compound & space group & case & functional & remark & result & experiment \\
\hline
(10-14)-oriented rhombohedral PbSnTe2 surface & R-3m & - & r²SCAN+rVV10 & - & ionization potential 4.44 eV & - \\
KScSe4 & P4/nbm & (001) surface & r²SCAN+rVV10 & may be polar & surface energy 0.87 J/m2 & - \\
monoclinic Sc2Zr & C2/m & - & r2SCAN meta-GGA & - & shear modulus 42 GPa; Young's modulus 104 GPa & - \\
(10-13)-oriented hexagonal Ti2CSb surface & P63/mmc & - & DFT (PBEsol) & - & surface energy 1.60 J/m2 & - \\
Bi24Ga7BO48 & Cm & - & r²SCANh & - & calculated band gap 3.52 eV & - \\
tetragonal ordered Rb0.25Na0.75Li3SiO4 & I4/m & - & DD-r²SCANH with spin-orbit coupling & - & excess of the least direct gap over the band gap by DD-r2SCANH 0.10 eV & - \\
monoclinic Rb5GdMo4O16 & P2/m & - & r²SCAN+U & - & energy of a vacancy of O in a face 4.40 eV & - \\
orthorhombic YSbSe3 & Pnma & - & r²SCAN+rVV10 & - & density 5.21 g/cm³; energy above competing phases 29 meV/atom; cohesive energy 4.26 eV/atom & - \\
monoclinic CaCuGa & C2/m & - & r2SCAN meta-GGA & - & calculated band gap 0.00 eV & - \\
hexagonal LaMg3Ag2 & P6/mmm & - & r²SCAN+rVV10 & - & formation energy -0.21 eV/atom & - \\
2H-SiC & P63mc & Cr on Si's site & the study of a defect (r²SCAN, against HSE06's band edges) & - & defect's formation energy in mid-gap, under the growth that favours it 1.70 eV & - \\
cubic Ta3W5 & Im-3m & copper dissolved at low concentration & r2SCAN meta-GGA & - & heat of solution of Cu 1.24 eV; heat of solution of Cu at saturation 1.24 eV; change of volume by one atom of Cu -2.1 Å³; excess of the heat at saturation over that from the element 0.00 eV & - \\
rock salt LaP & Fm-3m & - & r2SCAN meta-GGA & - & density 5.04 g/cm³; energy above competing phases -235 meV/atom; cohesive energy 5.48 eV/atom & density 5.18 g/cm³ (cubic, theoretical density), cohesive energy 1050 kJ/mol (heats of formation) \\
Sr3Ni2In3 & C2/m & - & r2SCAN meta-GGA & - & density 5.54 g/cm³; energy above competing phases 42 meV/atom; cohesive energy 3.11 eV/atom; states at Fermi level 0.48 per eV per atom & - \\
monoclinic Cu2Nb8O21 & C2/m & - & r2SCAN meta-GGA & - & shear modulus 87 GPa; Young's modulus 231 GPa & - \\
rhombohedral RbScS2 & R-3m & - & HSE06 hybrid DFT & - & calculated band gap 2.76 eV & - \\
trigonal Pt2InSe3 & P-3m1 & - & r2SCAN meta-GGA & - & volume 21.7 Å³/atom & - \\
Ca2Au3Ga5 & Ibam & (101) surface & r2SCAN meta-GGA & - & adsorption energy of whole H2O in r2SCAN -0.80 eV & - \\
(100)-oriented tetragonal Mn3Co4Ge surface & I4/mmm & - & r2SCAN meta-GGA & - & work function 4.45 eV & - \\
YCu2Ga3 & C2/m & (100) surface & r²SCAN+rVV10 & - & surface energy 1.53 J/m2 & - \\
Cu6Sn5 & C2/c & - & r2SCAN meta-GGA & - & shear modulus 44 GPa; Young's modulus 113 GPa & shear modulus 32.68 GPa (293 K, from Young's modulus and Poisson's ratio measured in compression), Young's modulus 112.3 GPa (η, monoclinic) \\
cubic ordered GaSb0.25As0.75 & P-43m & - & r²SCAN+rVV10 & - & shear modulus 43 GPa; Young's modulus 107 GPa & - \\
Cu4SnP10 & R3m & - & the study of doping limits (r²SCAN+rVV10, against HSE06's band edges) & - & n-type doping limit below the conduction-band bottom -0.71 eV & - \\
Y4Ga2O & I4/mmm & (101) surface & r²SCAN+rVV10 & - & surface energy 1.26 J/m2 & - \\